Ta2MoC3 (I4/mmm) by DFT-PBE → E_form -0.4 eV atom⁻¹
zinc-blende tin carbide (F-43m) by DFT-PBEsol (remark: without LO-TO splitting) → highest-frequency Γ mode without LO–TO splitting 554 cm-1
orthorhombic MgScGe₂ (Amm2), +0.8% equibiaxial strain in (001) by DFT-PBEsol → d_max from Sc to its first coordination shell 3.000 Å, ε⊥ (normal to the (001) plane) -0.360 %
orthorhombic NbTi₃C₄ (Pmmm) by AM05 (remark: doubtful: the k-mesh, or the interpolation on it, may be too coarse) → density of electronic states g(E) within roughly 0.2 eV on either side of the Fermi level 0.243 states/eV per atom
In2AlSb3 (P3m1), on the lattice of Ga2AlSb3 by DFT-PBE → calculated band gap 0.4 eV
Pd3Co3GeSi2 (P-6) by DFT-PBEsol → density of electronic states g(E) within roughly 0.2 eV on either side of the Fermi level 0.917 states/eV per atom, degree of spin polarisation around EF -46.65 %, largest on-site spin moment 0.562 Bohr magnetons
tetragonal Si₂As₂O (I4/mmm) by PBE+D3 → density of electronic states g(E) within roughly 0.2 eV on either side of the Fermi level 0.246 states/eV per atom
Ca2RuO4 (Cmce), -1.5% uniaxial strain along [010] by DFT-PBEsol → cell volume per atom 12 Å³ per atom; vs expt.: unstrained Ca2RuO4 (Pbca): volume 12.69 Å³/atom (diffraction)